Simulation summary

| formula | symmetry | case | method | remark | result | measured |
|---|---|---|---|---|---|---|
| TiO2 in the rutile structure with Ti partially replaced by Er and Ta (1 and 1, respectively, in 8 formula units) | - | lowest-energy arrangement identified, zero stress, space group Cm (No. 8), axes of the ideal rutile cell with a ≤ b | r2SCAN+rVV10 | not checked against measurements | a 4.678 Å; lattice parameter b 4.678 Å; c 3.030 Å; volume per formula unit 33.14 Å^3; largest absolute difference between a cell angle and 90° 1.6 ° | - |
| polar orthorhombic (Pca21) HfO2 with 12.5% Ce on the cation sites, the dopants clustered on neighbouring sites | - | Hf28Ce4O64 supercell, zero stress | PBEsol | - | lattice constant a 5.263 Å; lattice constant b 5.073 Å; lattice parameter c 5.102 Å | - |
| Hf2Ni2Sn | P42/mnm | - | r2SCAN | - | a 7.018 Å; c 6.744 Å | a = 7.031, c = 6.761 Å (X-ray diffraction) |
| Gd-substituted GaN in the layered hexagonal phase, kept flat, with Gd at 8.33% cation-site occupancy | - | fully relaxed, single Ga44Gd4N48 SQS | r2SCAN | not checked against measurements | lattice constant a 3.367 Å; lattice parameter c 4.782 Å | - |
| TiO2 in the rutile structure | - | (100) layer lattice-matched to MoO2 by in-plane strain, C2 symmetry, axes labeled as in ideal rutile | PBEsol | not checked against measurements | a 4.580 Å; lattice parameter b 4.846 Å; c 2.773 Å; volume per formula unit 30.77 Å^3; largest absolute difference between a cell angle and 90° 0.1 ° | - |
| RP-structured Sr2HfO4 | - | (001) thin film, +2% in-plane biaxial strain, P42/ncm, ideal Ruddlesden-Popper setting with a ≤ b | r2SCAN+rVV10 | not checked against measurements | a 4.185 Å; lattice parameter b 4.185 Å; c 12.349 Å; volume per formula unit 108.14 Å^3; average cation–anion–cation bond angle between linked octahedra 170.7 ° | - |
| Ta5N6 | P63/mcm, no. 193 | - | r2SCAN | - | a 5.186 Å; c 10.420 Å | a = 5.176, c = 10.353 Å (diffraction) |
| wz-GaN with a cation-site Y concentration of 8.33% | - | (0001)-oriented film at +1% biaxial strain, single Ga44Y4N48 special quasirandom structure | r2SCAN | not checked against measurements | lattice constant a 3.271 Å; lattice parameter c 5.188 Å | - |
| wurtzite Al0.67Sc0.33N alloyed with Hf at 2.08% of the metal sites and C at 2.08% of the non-metal sites | - | fully relaxed, single Al31Sc16HfCN47 SQS | LDA | not checked against measurements | lattice constant a 3.270 Å; lattice parameter c 4.880 Å | - |
| polar orthorhombic (Pca21) ZrO2 with Ga on 6.25% of the cation sites and compensating vacancies on 1.56% of the O sites | - | (001) film at +2% biaxial strain, one quasi-random Zr30Ga2O63 cell | PBEsol | not checked against measurements | lattice constant a 5.352 Å; lattice constant b 5.142 Å; lattice parameter c 5.009 Å | - |
| wz-AlN:Ca,Hf with 8.33% Ca and 8.33% Hf as percentages of all cation sites | - | fully relaxed, single Al40Ca4Hf4N48 SQS | r2SCAN | not checked against measurements | lattice constant a 3.207 Å; lattice parameter c 5.053 Å | - |
| SrTiO3 | Pm-3m, no. 221 | cubic perovskite structure | PBEsol | in r2SCAN the structure is unstable, or nearly so, even before it's strained | a 3.892 Å | a = 3.905 Å (cubic perovskite, bulk) |
| polar orthorhombic HfO2 (space group Pca2₁) | - | -2% biaxial strain in the (001) plane of the film | r2SCAN+rVV10 | not checked against measurements | lattice constant a 5.126 Å; lattice constant b 4.918 Å; lattice parameter c 5.110 Å | - |
| anatase-type TiO2–HfO2 superlattice with (001) stacking | - | alternating layers 3 and 1 cation planes thick, no external stress, P-421m structure, ideal anatase setting with a ≤ b | LDA | not checked against measurements | a 3.795 Å; lattice parameter b 3.795 Å; c 9.730 Å; volume per formula unit 35.03 Å^3 | - |
| polar Pca2₁ phase of Hf0.5Zr0.5O2 with 3.12 cat.% Ba and compensating vacancies on 1.56% of O sites | - | (001)-oriented film at +2% biaxial strain, single Zr16Hf15BaO63 special quasirandom structure | r2SCAN+rVV10 | not checked against measurements | lattice constant a 5.377 Å; lattice constant b 5.143 Å; lattice parameter c 5.034 Å | - |
| polar orthorhombic (Pca21) ZrO2 with Lu on 12.5% of the cation sites and Ta on 12.5% of the cation sites | - | stress-free, one quasi-random Zr24Lu4Ta4O64 cell | PBEsol | not checked against measurements | lattice constant a 5.255 Å; lattice constant b 5.049 Å; lattice parameter c 5.075 Å | - |
| wz-AlN:Zn,Hf with 8.33% Zn and 8.33% Hf as percentages of all cation sites | - | (0001)-oriented film at -2% biaxial strain, single Al40Zn4Hf4N48 special quasirandom structure | PBEsol | not checked against measurements | lattice constant a 3.106 Å; lattice parameter c 5.086 Å | - |
| La-substituted Al0.83Sc0.17N in the layered hexagonal phase, kept flat, with La at 2.08% cation-site occupancy | - | fully relaxed, single Al39Sc8LaN48 SQS | r2SCAN | not checked against measurements | lattice constant a 3.385 Å; lattice parameter c 4.264 Å | - |
| zinc blende AlN with Gd on 33.3% of the cation sites | - | stress-free, one quasi-random Al32Gd16N48 cell | r2SCAN | not checked against measurements | lattice constant a 4.678 Å | - |
| perovskite (SrTiO3)_8 containing 1 Sr-site La and 1 Ti-site Al | - | single quasirandom supercell with P1 symmetry at zero stress, pseudocubic axes a, b, c from shortest to longest | LDA | not checked against measurements | a 3.837 Å; lattice parameter b 3.843 Å; c 3.843 Å; volume per formula unit 56.66 Å^3; average cation–anion–cation bond angle between linked octahedra 169.4 °; largest absolute difference between a cell angle and 90° 0.2 ° | - |
| wz-AlN:Mg,Zr with 25% Mg and 25% Zr as percentages of all cation sites | - | fully relaxed, single Al24Mg12Zr12N48 SQS | LDA | not checked against measurements | lattice constant a 3.321 Å; lattice parameter c 4.901 Å | - |
| ZB AlN containing 8.33% chromium (cation basis) | - | fully relaxed, single Al44Cr4N48 SQS | r2SCAN | not checked against measurements | lattice constant a 4.383 Å | - |
| Y,Ge-codoped polar orthorhombic (Pca2_1) ZrO2 with Y on 6.25% and Ge on 3.12% of the cation sites and compensating vacancies on 1.56% of the O sites | - | fully relaxed, single Zr29Y2GeO63 SQS | r2SCAN+rVV10 | not checked against measurements | lattice constant a 5.269 Å; lattice constant b 5.079 Å; lattice parameter c 5.107 Å | - |
| wz-Al0.83Sc0.17N with a cation-site In concentration of 8.33% | - | fully relaxed, single Al36Sc8In4N48 SQS | r2SCAN | not checked against measurements | lattice constant a 3.217 Å; lattice parameter c 5.079 Å | - |